Computed values

When UB2O6 (C2/c) is measured, the volume is 12.85 Å³/atom (diffraction). Calculations on UB2O6 (C2/c, monoclinic) with r2SCAN+rVV10 yield a mean atomic volume of 12.4 Å³/atom.